{"formula": "RbO2Cl", "sg": "Cmcm", "xc": "MS1", "average volume per atom [A^3/atom]": 21.2}
{"formula": "BaCaOSe", "sg": "P6_3mc", "xc": "LC-ωPBE", "average volume per atom [A^3/atom]": 27.5}
{"formula": "Al4AuSi", "sg": "P4/mmm", "xc": "r2SCAN+rVV10", "average volume per atom [A^3/atom]": 17.8}
{"formula": "AlCu4GaScTi", "sg": "P4/mmm", "xc": "rMS-RPBEl", "average volume per atom [A^3/atom]": 14.1}
{"formula": "monoclinic CaGe2O5", "case": "-1% equibiaxial strain in (001)", "xc": "rigid-ion Morse (force field)", "average volume per atom [A^3/atom]": 11.7, "expt.": "unstrained CaGe2O5 (P1): volume = 11.28 Å³/atom (diffraction)"}
{"formula": "Hf3In", "sg": "Fmmm", "xc": "HSE06 hybrid DFT", "average volume per atom [A^3/atom]": 22.1}
{"formula": "Rb2LuGaBr6", "sg": "R-3", "xc": "PET-OMAD-S (machine-learned potential)", "average volume per atom [A^3/atom]": 34.2}
{"formula": "PYZn", "sg": "P-6m2", "xc": "DFT-LDA", "average volume per atom [A^3/atom]": 17.2}
{"formula": "ScIn2N3", "sg": "P-3m1", "case": "-1% biaxial strain in the (0001) plane", "xc": "SOGGA", "average volume per atom [A^3/atom]": 11.8}
{"formula": "Li2ThGeSe3S", "sg": "Pm", "xc": "HSE06 hybrid DFT", "average volume per atom [A^3/atom]": 22.9}
{"formula": "ordered Hg0.25Zn0.75S0.75Te0.25", "sg": "R3m", "xc": "Stillinger-Weber (force field)", "average volume per atom [A^3/atom]": 23.0}
{"formula": "ordered Ba0.5Sr0.5HfO3", "sg": "R3", "xc": "PET-OMAD-S (machine-learned potential)", "average volume per atom [A^3/atom]": 15.1}
{"formula": "CsGe2KPd", "sg": "P-6m2", "xc": "PET-OMAD-S (machine-learned potential)", "average volume per atom [A^3/atom]": 40.7}
{"formula": "IrCuIn4", "sg": "P4/mmm", "xc": "OFR2", "average volume per atom [A^3/atom]": 20.8}
{"formula": "Hf2Nb2CN", "sg": "Cmmm", "xc": "r2SCAN meta-GGA", "average volume per atom [A^3/atom]": 14.8}
{"formula": "ordered Al0.5Ga0.5N", "sg": "R3m", "case": "+0.8% equibiaxial strain in (0001)", "xc": "DFT-LDA", "average volume per atom [A^3/atom]": 10.8}